Li2Ag4O3 (P-3m1), at 4 GPa
functional: PBEsol
density of states within about 0.2 eV of the Fermi level: 0.457 states/eV per atom

2H-Ag, ε_[0001] = +0.5%, uniaxial
functional: PET-OMAD-S (machine-learned potential)
volume: 16.7 Å³ per atom
experiment: unstrained Ag (P63/mmc): volume 17.81 Å³/atom (diffraction)

Mg3Zn2Se5 (C2/m)
functional: MACE-MPA-0 (machine-learned potential)
remark: without LO-TO splitting
highest zone-center phonon frequency: 249 cm⁻¹

Co2Ni2GeSi3 (Pm)
functional: GFN1-xTB (tight binding)
remark: without LO-TO splitting
highest zone-center phonon frequency: 376 cm⁻¹

Hf3S4Se2 (P-3m1)
functional: SevenNet-0+D3(BJ) (machine-learned potential)
bulk modulus: 43 GPa

monoclinic NaNiO2
functional: r2SCAN
volume: 9.7 Å³ per atom
experiment: volume 9.98 Å³/atom (diffraction)

In5AlP2As4 (Pm), -2.4% biaxial strain in the (001) plane, other dimensions held
functional: r2SCAN
calculated smallest direct gap: 0.615 eV

SnGeO3 (C2/m), (001) plane strained biaxially by +1.5%, remaining dimensions unchanged
functional: rev-vdW-DF2
hole mass (harmonic mean over directions): 0.517 m_e
energy relative to the unstrained cell: 3.299 meV/atom
mean in-plane stress, positive in tension: 2.871 GPa

SnAs2Se4, sheet
functional: HSE06
remark: doubtful: the step to a band edge, which was taken from another method's bands, may not hold here
calculated smallest direct gap: 0.411 eV

HfTiS4 (I41/amd)
functional: PBEsol
density: 4.549 g/cm³
mean distance to the nearest neighbour: 2.270 Å
lattice constant a: 8.394 Å
lattice constant c: 7.348 Å
mean distance from the S site to its first shell of neighbours: 2.210 Å

CrSiTe3 (R-3)
functional: LDA
calculated band gap: 0.36 eV
experiment: band gap 0.4 eV (layered rhombohedral R-3, single crystal, 300 K, UV-visible absorption)

TaNb5As3P3 (Cm), under +1.2% shear between [010] and [001]
functional: r2SCAN
mean distance to the nearest neighbour: 2.553 Å
shortest distance from Nb to its first shell of neighbours: 2.526 Å
longest distance from Nb to its first shell of neighbours: 2.650 Å

K4SrSe2I2 (P4/mmm)
functional: PBEsol
formation energy: -1.30 eV per atom

Ni4GeSi3 (P21), -3% biaxial strain in the (001) plane
functional: PBE
density of states within about 0.4 eV of the Fermi level: 0.295 states/eV per atom
energy relative to the unstrained cell: 10.09 meV/atom
mean in-plane stress, positive in tension: -3.639 GPa

GaB3N3P (Cm)
functional: PBE+D3(BJ)
lattice constant a: 13.84 Å
lattice constant b: 2.803 Å
lattice constant c: 5.043 Å
density: 3.185 g/cm³
mean distance to the nearest neighbour: 1.552 Å
β of the conventional cell: 111.0 °

WMoRu6 (P-6m2)
functional: PET-OMAD-S (machine-learned potential)
elastic constant C44: 129.8 GPa
Poisson's ratio (Hill average): 0.298
longitudinal speed of sound in a polycrystal: 6.083 km/s
transverse speed of sound in a polycrystal: 3.261 km/s
elastic Debye temperature: 451.9 K